DFT results

K₃ClI₂ (P3̄m1) was studied in r2SCAN, where its minimum optical phonon frequency ω_min at the Γ point (imaginary modes negative) equals 45.31 cm-1, its relative permittivity εr (electronic contribution, averaged over directions) equals 2.609, its orientationally averaged refractive index in the long-wavelength limit equals 1.615 and its extraordinary minus ordinary refractive index equals -0.009.
antifluorite K₂S was studied in PET-OMat-S (machine-learned potential) (remark: without LO-TO splitting), where its highest phonon wavenumber at q = 0 (without LO–TO splitting) equals 154 cm-1.
Within PBEsol, AgAlZr2O6 (P4/mmm) (remark: doubtful: it includes the strain energy of another functional's geometry) is found to have a ΔHf of -2.2 eV atom⁻¹.
Within r2SCAN, ordered InSb₀.₅As₀.₅ (P4̄m2) is found to have a cell volume per atom of 32 A^3/atom.
ordered Mg₀.₁₂₅Zn₀.₈₇₅O (R3m) was studied in SevenNet-l3i5+D3(BJ) (machine-learned potential), where its ΔHf equals -1.6 eV atom⁻¹.
Within MACE-MPA-0 (machine-learned potential), Al₃NP₂ (C222) is found to have a cell volume per atom of 17 A^3/atom.
A two-dimensional structure of SrSnSe₂Te was studied in optB86b-vdW (remark: doubtful), where its vacuum work function equals 5.6 eV.
TaMoCo₆ (P4/mmm) was studied in PET-OMat-S (machine-learned potential), where its cell volume per atom equals 12 A^3/atom.
WAsI (P6̄m2) was studied in r2SCAN+rVV10, where its near-Fermi-level density of states (DOS, window half-width ≈ 0.2 eV) equals 0.889 states/eV per atom.
Within GFN1-xTB (tight binding), ordered GaP₀.₂As₀.₆Sb₀.₂ (R3m) is found to have a compression modulus of 59 GPa.
In the lab, In (I4/mmm) shows a volume of 25.49 Å³/atom (diffraction). In (Pm3̄m) was studied in r2SCAN+D4, where its cell volume per atom equals 28 A^3/atom.
Within r2SCAN, Ge7Si (P3m1) (-1.5% uniaxial strain along [11-20]) is found to have an E(ε) − E(0) of 2.324 meV per atom and an axial stress under uniaxial loading (tensile positive) of -2.282 GPa.